Simulation summary

crystal  symmetry  system  theory  remark  result  experiment
Nb<sub>2</sub>BO  R-3m  -  MACE-MPA-0 (machine-learned potential)  -  bulk modulus 237 GPa  -
In<sub>4</sub>Al<sub>2</sub>P<sub>5</sub>Sb  Pm  -  PET-OMAD-S (machine-learned potential)  -  lowest zone-center optical phonon frequency (negative if imaginary) 40.04 cm-1  -
ordered CdS<sub>0.6</sub>Se<sub>0.4</sub>  R3m  +1% biaxial strain in the (0001) plane  DFT-PBEsol  -  cell parameter a 4.236 Å; cell length c 50.99 Å; D<sub>calc</sub> 5.130 g/cm^3; average nearest-neighbor distance 2.553 Å; d<sub>min</sub>(Cd–first shell) 2.527 Å; longest Cd–X distance (X = first-shell neighbor) 2.640 Å  -
corundum-type Ti<sub>2</sub>O<sub>3</sub>  -  +1% biaxial strain in the (0001) plane  DFT-PBEsol  doubtful  DOS within ~0.2 eV of E<sub>F</sub> 0.379 states/eV per atom  -
ilmenite-type MgSnO3  R-3  at 3 GPa  DFT-PBEsol  -  V/N 11.1 Å³/atom  -
Sc<sub>2</sub>Ge<sub>2</sub>Se<sub>5</sub>  P-3m1  -  DFT (LDA)  -  E<sub>form</sub> -1.03 eV atom⁻¹  -
WAl<sub>5</sub>  P6<sub>3</sub>22  -  DFT-PBE  -  cell parameter a 4.909 Å; cell length c 8.890 Å; D<sub>calc</sub> 5.705 g/cm^3; average nearest-neighbor distance 2.756 Å  WAl5 (P63): density = 5.742 g/cm³ (X-ray)
CsBa2  P63/mmc  -  DFT-PBE  -  DOS within ~0.4 eV of E<sub>F</sub> 1.508 states/eV per atom  -
NbPt<sub>2</sub>Si<sub>3</sub>  Pmc2<sub>1</sub>  -  DFT (LDA)  -  DOS within ~0.4 eV of E<sub>F</sub> 0.301 states/eV per atom  -
Cs<sub>2</sub>PbZnBr<sub>6</sub>  Pmm2  -  DFT (LDA)  -  cell parameter a 5.668 Å; unit-cell edge length b 10.06 Å; cell length c 5.898 Å; D<sub>calc</sub> 5.024 g/cm^3; average nearest-neighbor distance 2.813 Å; d<sub>min</sub>(Cs–first shell) 3.654 Å  -
MnCoNi  P3m1  +1.5% biaxial strain in the (0001) plane  DFT-PBEsol  -  V/N 10.4 Å³/atom  -
NaAgLi2H8N4  C2  -  DFT-PBEsol  -  effective mass of electrons 0.56 m₀  -
FeCoMn2  Fm-3m  -  MACE-MPA-0 (machine-learned potential)  -  longitudinal wave speed c<sub>L</sub> in a polycrystal 5.808 km/s; S-wave velocity of the polycrystalline material 3.344 km/s; elastic Debye temperature θ<sub>D</sub> 486.9 K  -
HgBr  I4/mmm  -  MACE-MPA-0+D3(BJ) (machine-learned potential)  -  V/N 31.6 Å³/atom  volume = 30.00 Å³/atom (diffraction)
zinc blende AlN  -  -  rev-vdW-DF2  -  calculated bandgap 3.32 eV  band gap = 5.34 eV (zincblende)
Hf<sub>5</sub>C<sub>3</sub>Ta<sub>2</sub>  C2/m  at 3 GPa  DFT (LDA)  -  cell parameter a 5.438 Å; unit-cell edge length b 3.130 Å; cell length c 17.62 Å; D<sub>calc</sub> 14.37 g/cm^3; average nearest-neighbor distance 2.373 Å; mean distance between the tantalum site and the 6 closest atoms 3.027 Å  -
Hf2Zr3N5  I4/mmm  -  MACE-MPA-0 (machine-learned potential)  -  bulk modulus 262 GPa  -
InB3N4  Pmm2  -  DFT (r2SCAN)  -  DOS within ~0.2 eV of E<sub>F</sub> 0.083 states/eV per atom  -
cubic Laves phase CaPt<sub>2</sub>  -  -  DFT (r2SCAN)  -  V/N 18.7 Å³/atom  -
NbSi4C3Ge2  P3m1  -  DFT (LDA)  -  DOS within ~0.2 eV of E<sub>F</sub> 0.320 states/eV per atom  -
CdSnSb<sub>2</sub>  R3m  +1.5% uniaxial strain along [1-100], other dimensions held  DFT (LDA)  -  DOS within ~0.2 eV of E<sub>F</sub> 0.217 states/eV per atom; average electron speed at the Fermi level 4.611 10⁵ m/s; E(ε) − E(0) 1.651 meV atom⁻¹; σ (uniaxial, tension positive) 1.015 GPa  -
hexagonal CsMgCl<sub>3</sub>  -  -0.5% biaxial strain in the (0001) plane  PBEsol+D3(BJ)  -  V/N 25.6 Å³/atom  -
α-MnS  Fm-3m  at 3 GPa  r2SCAN+rVV10  not the ground state  DOS within ~0.2 eV of E<sub>F</sub> 0.229 states/eV per atom; average electron speed at the Fermi level 4.150 10⁵ m/s; electron spin polarization in an energy window around E<sub>F</sub> 35.89 %; maximum local spin moment 4.443 μB  MnS (α, Fm-3m) at ambient pressure: ordered moment = 5 μB (for Mn, low temperature, neutron diffraction)
NiCuAl<sub>2</sub>  P4/mmm  -1% biaxial strain in the (100) plane  DFT-PBEsol  -  lowest zone-center optical phonon frequency (negative if imaginary) 153.7 cm-1  -